PBE predicts that C substituting for N in InAlN2 in R-3m (1 in 14) has a lattice parameter a of 3.115 Å, a length of lattice vector c of 15.45 Å, a mean distance between the dopant and its 6 nearest neighbours of 2.217 Å and a change in average atomic volume of 0.968 %.

r2SCAN+D3(BJ) predicts that Mo-site In in 2H-MoSe2 (with 25% indium) has a lattice parameter a of 3.379 Å, a length of lattice vector c of 13.07 Å, a mean distance between the dopant and its 6 nearest neighbours of 2.691 Å and a change in average atomic volume of 5.194 %.

PBEsol gives Ga-site Sn (site 3 of 3) in Ga3AlO6 in R3 (with 16.7% tin) a lattice parameter a of 5.046 Å, a length of lattice vector c of 13.57 Å, a mean distance between the dopant and its 6 nearest neighbours of 2.192 Å and a change in average atomic volume of 5.809 %.

When Fe2B (I4/mcm) is measured, a = 5.109, c = 4.25 Å (CuAl2 type). r2SCAN predicts that tetragonal Fe2B in I4/mcm has a lattice parameter a of 5.093 Å and a length of lattice vector c of 4.232 Å.

r2SCAN predicts that InGa6As2Sb5 in R3m has a lattice parameter a of 4.291 Å and a length of lattice vector c of 73.55 Å.

In experiments on TaPbS2 (P63/mmc), a = 3.32 Å (hexagonal). LDA predicts that TaPbS2 in P6_3/mmc has a lattice parameter a of 3.299 Å, a length of lattice vector c of 17.62 Å, a density ρ of 9.043 g/cc, a ⟨d_NN⟩ of 2.552 Å and a min. internuclear distance of 2.446 Å.

PBEsol predicts that Al substituting for Zn in Mg2ZnS3 in P-3m1 (1 in 4) has a lattice parameter a of 3.633 Å, a length of lattice vector c of 8.872 Å, a mean distance between the dopant and its 6 nearest neighbours of 2.483 Å and a change in average atomic volume of 0.328 %.

In the lab, Au (ccp, Fm-3m) shows a density of 19.32 g/cm³ (293 K). PBEsol gives Au in I4/mmm a lattice parameter a of 3.472 Å, a length of lattice vector c of 2.894 Å, a density ρ of 18.75 g/cc, a ⟨d_NN⟩ of 2.850 Å and a min. internuclear distance of 2.850 Å.

PBEsol gives Br substituting for S in sulvanite-type Cu3TaS4 in P-43m (1 in 16) a lattice parameter a of 5.461 Å, a mean distance between the dopant and its 4 nearest neighbours of 2.696 Å and a change in average atomic volume of 0.741 %.

PBE+D3(BJ) gives Se-site P (site 1 of 3) in SnPtSSe3 in P3m1 (1 of 12 replaced) a lattice parameter a of 3.776 Å, a length of lattice vector c of 10.37 Å, a mean distance between the dopant and its 3 nearest neighbours of 2.393 Å and a change in average atomic volume of -2.195 %.

Measurements on BaZrO3 (Pm-3m) find a density of 6.26 g/cm³ (pycnometry). r2SCAN gives BaZrO3 in I4/mcm a lattice parameter a of 5.947 Å, a length of lattice vector c of 8.415 Å, a density ρ of 6.172 g/cc, a ⟨d_NN⟩ of 2.267 Å and an average distance between Ba and its 12 nearest neighbours of 2.974 Å.

PBEsol predicts that AlInPSb in Pmm2 has a lattice parameter a of 4.208 Å, a length of lattice vector b of 4.277 Å and a length of lattice vector c of 5.997 Å.

PBEsol predicts that Sc-site Ca in InScN2 in P4/mmm (1 of 8 replaced) has a lattice parameter a of 3.242 Å, a length of lattice vector c of 4.601 Å, a mean distance between the dopant and its 6 nearest neighbours of 2.402 Å and a change in average atomic volume of 1.291 %.

PBE+D3(BJ) gives Se-site As (site 3 of 6) in W3MoS2Se6 in P3m1 (with 16.7% arsenic) a lattice parameter a of 3.230 Å, a length of lattice vector c of 25.15 Å, a mean distance between the dopant and its 3 nearest neighbours of 2.585 Å and a change in average atomic volume of -1.287 %.

PBE predicts that S-site P in wurtzite ZnS in P6_3mc (with 12.5% phosphorus) has a lattice parameter a of 3.832 Å, a length of lattice vector c of 6.360 Å, a mean distance between the dopant and its 4 nearest neighbours of 2.334 Å and a change in average atomic volume of 0.203 %.

PBE+D3(BJ) gives Br substituting for Te in Ga4TeSe3 in P3m1 (1 in 4) a lattice parameter a of 3.844 Å, a length of lattice vector c of 16.06 Å, a mean distance between the dopant and its 3 nearest neighbours of 2.666 Å and a change in average atomic volume of -0.750 %.

PBEsol gives CdHgSSe in P3m1 a lattice parameter a of 4.234 Å, a length of lattice vector c of 6.924 Å, a density ρ of 6.551 g/cc, a ⟨d_NN⟩ of 2.571 Å and an average distance between Hg and its 4 nearest neighbours of 2.613 Å.

PBE predicts that CdZnTe2 in R3m has a lattice parameter a of 4.506 Å and a length of lattice vector c of 22.19 Å.

PBEsol predicts that La substituting for Ba in cubic BaSnO3 in Pm-3m (1 in 8) has a lattice parameter a of 4.139 Å, a mean distance between the dopant and its 12 nearest neighbours of 2.812 Å and a change in average atomic volume of 1.026 %.

PBE predicts that Br-site S in LaSeBr in Pnma (with 25% sulfur) has a lattice parameter a of 7.985 Å, a length of lattice vector b of 4.478 Å, a length of lattice vector c of 9.521 Å and a change in average atomic volume of 0.062 %.

r2SCAN predicts that Pd3Cu3In2 in Pmm2 has a lattice parameter a of 3.828 Å, a length of lattice vector b of 4.000 Å and a length of lattice vector c of 7.838 Å.

PBE+D3(BJ) predicts that HfZrS2Se2 in P3m1 (at a (0001) biaxial strain of +1%) has a lattice parameter a of 3.709 Å and a length of lattice vector c of 11.76 Å.

PBE predicts that Al2Cd in I4/mmm has a lattice parameter a of 3.034 Å and a length of lattice vector c of 12.30 Å.

PBE gives Ga2Al2N3P in P3m1 a lattice parameter a of 3.319 Å, a length of lattice vector c of 11.04 Å, a density ρ of 4.198 g/cc, a ⟨d_NN⟩ of 1.999 Å and a min. internuclear distance of 1.915 Å.

r2SCAN gives Zr-site W in AlZr in P-6m2 (1 of 18 replaced) a lattice parameter a of 3.058 Å, a length of lattice vector c of 4.861 Å, a mean distance between the dopant and its 12 nearest neighbours of 2.940 Å and a change in average atomic volume of -1.144 %.

r2SCAN predicts that Sr-site Lu in SrCu4As2 in R-3m (1 of 4 replaced) has a lattice parameter a of 4.141 Å, a length of lattice vector c of 23.14 Å, a mean distance between the dopant and its 14 nearest neighbours of 3.220 Å and a change in average atomic volume of -3.015 %.

PBEsol gives C-site O in NbMoCN in P3m1 (1 of 9 replaced) a lattice parameter a of 2.899 Å, a length of lattice vector c of 5.746 Å, a mean distance between the dopant and its 6 nearest neighbours of 2.243 Å and a change in average atomic volume of -0.258 %.

r2SCAN gives LaBiFe2O6 in R3 a lattice parameter a of 5.576 Å and a length of lattice vector c of 13.61 Å.

PBE gives CdZn3S2Se2 in P3m1 a lattice parameter a of 4.026 Å and a length of lattice vector c of 13.23 Å.

PBEsol predicts that HfZrO4 in P2_1/c has a lattice parameter a of 5.816 Å, a length of lattice vector b of 4.841 Å, a length of lattice vector c of 5.815 Å, a density ρ of 7.336 g/cc, a ⟨d_NN⟩ of 2.088 Å and a cell angle beta (conventional cell) of 112.7 deg.

rev-vdW-DF2 gives Te-site Sb (next to 3 Mo) in MoVTe4 in P-6m2 (with 6.25% antimony) a lattice parameter a of 3.570 Å, a length of lattice vector c of 13.51 Å, a mean distance between the dopant and its 3 nearest neighbours of 2.761 Å and a change in average atomic volume of -1.345 %.

In experiments on PtGe2 (Pnnm), a = 5.779, b = 6.197, c = 2.914 Å (diffraction, on the paper's own axes). PBE gives PtGe2 in Pnnm (under +1% of biaxial strain in the (100) plane) a lattice parameter a of 5.768 Å, a length of lattice vector b of 6.344 Å and a length of lattice vector c of 3.009 Å.